Computed values

crystal  space group  case  method  volume [Å³ per atom]  experiment
WCr4Al  F-43m  -  PBEsol  12.5  -
InSbCl6  C2/m  -  PET-MAD-S 1.6 (machine-learned potential)  29.4  -
Au3Cu  Pmmn  -1.6% biaxial strain in the (001) plane  r²SCAN  16.0  unstrained Au3Cu (Pm-3m): volume 17.07 Å³/atom (diffraction)
Bi2RuTiO6  R-3m  -  PBEsol  12.4  -
TaRh3  P63/mmc  -  MACE-MPA-0 (machine-learned potential)  14.8  TaRh3 (Pm-3m): volume 14.38 Å³/atom (diffraction)
Ti3Mo4  I4/mmm  -  HSEsol  15.5  -
NbW5  C2/m  -  HSE06  16.1  -
LaAu2ZnSb  P4/nmm  -  MACE-MPA-0 (machine-learned potential)  23.2  -
Sc2CuGaO5  P3m1  -  r²SCAN+rVV10  11.5  -
SnS  I4/mmm  -  r²SCAN  27.5  SnS (Pnma): volume 24.19 Å³/atom (diffraction)
FeRhNi2  P4/mmm  -  r²SCAN  11.9  -
YSc3Sb3Te  Amm2  -  r²SCAN  26.6  -